Within AMSET (on HSE06's bands), ZrGeO4 (I41/a) is found to have a photodiode electron mobility μn of 37.6 cm²/Vs and a μh (photodiode) of 9.9 cm²/Vs.
Within r2SCAN+rVV10, Ti2Cu3 (P4/nmm) is found to have a maximum atomic magnetic moment μ_max of 0.40 μ_B, a saturation magnetic polarisation Js of 0.00 T, an abs(P(EF)) of 0.00 % and an energy of the lowest non-ferromagnetic order relative to the ferromagnetic state of -6 meV per magnetic atom.
Within r²SCAN, a (101)-oriented surface of Ca2NbO4 (Pbam) is found to have an ionization potential (IP) of 2.2 eV.
Within r²SCAN, RhTiSbO6 (P312) is found to have a magnetic moment per atom of 0.0 μB/atom.
Within PBEsol, with independent particles, rocksalt yttrium arsenide (Fm-3m) (gap: HSE06, wavelength: 193, period: 100, width: 30, height: 150) is found to have a film n at 193 nm of 1.68 and a 193 nm k value of the film of 2.14.
Within r2SCAN+rVV10, MgZn4Te5 (I-4) is found to have a ρ of 5.27 g/cm^3, an energy above the lowest-energy combination of other phases of 10 meV atom⁻¹ and a cohesive energy Ec of 2.73 eV per atom.
Within r²SCAN, a (011)-oriented surface of Ge(TeO3)2 (P2_1/c) is found to have a surface energy σ of 0.6 J m⁻².
Within r²SCAN, KSr8 (I4/mmm) is found to have a volume per atom of 58 Å^3/atom.
Within Boltzmann equation in r2SCAN+U, Ag2CuGeO4 (C2/m) (temperature: 300) is found to have a r2SCAN+U BTE mode-averaged phonon linewidth normalized by frequency at 300 K of 1.34 % and an off-diagonal share of the phonon thermal conductivity at 300 K in an r2SCAN+U BTE calculation of 1.70 %.
epsilon-Fe2N-type divanadium carbide was studied in r²SCAN, where its ΔEf equals -0.6 eV per atom. As measured, V2C (phase not stated) has a formation enthalpy of -35.4 kcal/mol (298 K).
La3NiAu3 (R-3) was studied in r2SCAN+rVV10, where its magnetic moment per atom equals 0.0 μB/atom.
GeNb2O6 (C2/c) was studied in r²SCAN, where its volume per atom equals 13 Å^3/atom.
TlPb3Se4 (Cmmm) was studied in r2SCAN+rVV10, where its volume per atom equals 28 Å^3/atom.
Within r2SCAN+rVV10, BaPd2Al (Pmmn) is found to have a magnetic moment per atom of 0.0 μB/atom.
Mg4TeSe3 (R3m) was studied in r2SCAN+rVV10, where its bulk modulus K equals 47 GPa.
Within r²SCAN, a (103)-oriented surface of ThCr2Si2-type LaCo2Si2 is found to have a work function Φ of 3.6 eV.
Hf3ZrN4 (P6_3/mmc) was studied in isotropic Eliashberg theory in r2SCAN, where its r2SCAN superconducting transition temperature from isotropic Eliashberg theory equals 4.1 K.
β-NaFeO2-type magnesium silicon nitride was studied in Boltzmann equation in the hybrid HSE06, where its ratio of coherences' conductivity κC to total lattice thermal conductivity at 300 K (Boltzmann equation, HSE06) equals 0.54 %, its anisotropy factor κ_lat(max)/κ_lat(min) at T = 300 K from the BTE with the HSE06 hybrid functional equals 1.14, its lattice contribution to the thermal conductivity at 300 K, minimized over direction (Boltzmann equation, HSE06 hybrid functional) equals 53.64 W m-1 K-1, its mean relative phonon linewidth at 300 K (BTE, HSE06) equals 0.42 % and its average lattice thermal conductivity at 300 K (HSE06) equals 58.5 W m-1 K-1. Experiment gives it a thermal conductivity of 23 W/(m K) (polycrystal, 300 K).
Within r2SCAN+rVV10, Sc2BiO (P4/nmm) is found to have a ΔEf of -2.0 eV per atom.
MgNiF6 (R-3) was studied in r²SCAN, where its magnetic moment per atom equals 0.0 μB/atom.
Within G0W0 from r2SCAN, with spin-orbit coupling where it matters, at 300 K, Ba2Ca2Bi2S (I4/mmm) is found to have a hole DOS effective mass (G0W0) of 0.41 m_0.
MgNi4O8 (R-3m) (gap: HSE06, wavelength: 589, thickness: 200) was studied in r2SCAN+U, where its theoretical Kane energy EP of the lowest direct interband transition equals 0.00 eV.
CoTeO4 (P2_1/c) was studied in r²SCAN, where its maximum atomic magnetic moment μ_max equals 2.57 μ_B, its saturation magnetic polarisation Js equals 0.00 T and its energy of the lowest non-ferromagnetic order relative to the ferromagnetic state equals -23 meV per magnetic atom.
Pb2Ga2S5 (Pna21) was studied in HSE06, where its theoretical band-gap energy equals 2.7 eV.
Within DD-r2SCANH with spin-orbit coupling, Ag2Ga2SeS3 (C2) is found to have an Eg^dir − Eg (DD-r2SCANH) of 0.00 eV.
Within HSE06, Cd8Te7S (F-43m) is found to have a ρ of 5.59 g/cm^3 and an energy above the lowest-energy combination of other phases of 21 meV atom⁻¹.
Within r2SCAN+U, CaMn2F6 (P4_2/mnm) is found to have a rigidity modulus of 27 GPa and a Young's modulus E of 75 GPa.
Within derived from AMSET without the carriers' screening of phonons (r2SCAN's bands fitted to HSE06's, with spin-orbit coupling), and from the phonons' Boltzmann equation (r2SCAN+rVV10), Ga4SiSb2Te (I-42m) is found to have a dimensionless figure of merit at 600 K, optimized over hole concentration, with the phonon thermal conductivity scaled from 300 K of 0.287.
Ni3Te2 (P2_1/m) was studied in r2SCAN+rVV10, where its ΔEf equals -0.2 eV per atom.
Y4Ir7Ge6 (Im-3m) was studied in r2SCAN+rVV10, where its ρ equals 12.25 g/cm^3, its energy above the lowest-energy combination of other phases equals -81 meV atom⁻¹, its cohesive energy Ec equals 6.51 eV per atom and its DOS at the Fermi level equals 0.30 per eV per atom.
MgZr2 (R-3m) was studied in rev-vdW-DF2, where its ΔEf equals 0.0 eV per atom.
Sc5Pt2 (C2/c) was studied in r²SCAN, where its bulk modulus K equals 84 GPa.